Calculated properties

DFT-r2SCAN predicts that CdSc3N in Pm-3m (remark: without LO-TO splitting) has a top optical phonon of 435 cm⁻¹.
DFT-r2SCAN gives ordered Mg0.5Cd0.5S in R3m (remark: without LO-TO splitting) a top optical phonon of 340 cm⁻¹.
DFT-PBEsol predicts that AgBi3O6 in P2/m (remark: without LO-TO splitting) has a top optical phonon of 572 cm⁻¹.
DFT-r2SCAN gives Hf3Pt3Ge2C in I-4m2 (remark: without LO-TO splitting) a top optical phonon of 249 cm⁻¹.
DFT-PBEsol gives BaSrCuO2Se in I4/mmm ((001) plane strained biaxially by +1.5%) (remark: without LO-TO splitting) a top optical phonon of 441 cm⁻¹.
rVV10 gives TaReS3Se in P3m1 (remark: without LO-TO splitting) a top optical phonon of 377 cm⁻¹.
SevenNet-l3i5+D3(BJ) (machine-learned potential) predicts that 2H-WSe2 (shear strain of +4.5% between the [1-100] and [11-20] directions) (remark: without LO-TO splitting) has a top optical phonon of 310 cm⁻¹. When unstrained WSe2 (P63/mmc) is measured, the highest zone-centre phonon is 310 cm⁻¹ (resonant Raman scattering).
DFT (LDA) predicts that Mg6SnPbNF in F-43m (remark: without LO-TO splitting) has a top optical phonon of 505 cm⁻¹.
PET-OMAD-S (machine-learned potential) predicts that ordered CaZnSe0.5S1.5 in C2 (remark: without LO-TO splitting) has a top optical phonon of 332 cm⁻¹.
DFT-r2SCAN predicts that ordered Sn0.5Ge1.5C in P3m1 (remark: without LO-TO splitting) has a top optical phonon of 658 cm⁻¹.
DFT-HSE06 gives ScZn2 in P6/mmm (-1% biaxial strain in the (0001) plane) (remark: without LO-TO splitting) a top optical phonon of 227 cm⁻¹.
DFT-PBEsol predicts that CdB2SiO6 in R-3 (keeping the CdB2GeO6 lattice) (remark: without LO-TO splitting) has a top optical phonon of 1186 cm⁻¹.
DFT-HSE06 gives zinc-blende BP in F-43m (shear strain of +4.5% between the [110] and [001] directions) (remark: without LO-TO splitting) a top optical phonon of 867 cm⁻¹. In experiments on unstrained BP (zinc blende, F-43m), the highest zone-centre phonon is 794 cm⁻¹ (300 K, Raman scattering).
r2SCAN+D3(BJ) gives ordered Sb2S1.5Se0.5Te in R3m (shear strain of +5.4% between the [11-20] and [1-100] directions) (remark: without LO-TO splitting) a top optical phonon of 267 cm⁻¹.
DFT-PBEsol gives full-Heusler TiFe2Sn (remark: without LO-TO splitting) a top optical phonon of 272 cm⁻¹.
DFT-r2SCAN gives Au2HPS4 in P1 (+3% biaxial strain in the (001) plane, other dimensions held) (remark: without LO-TO splitting) a top optical phonon of 2604 cm⁻¹.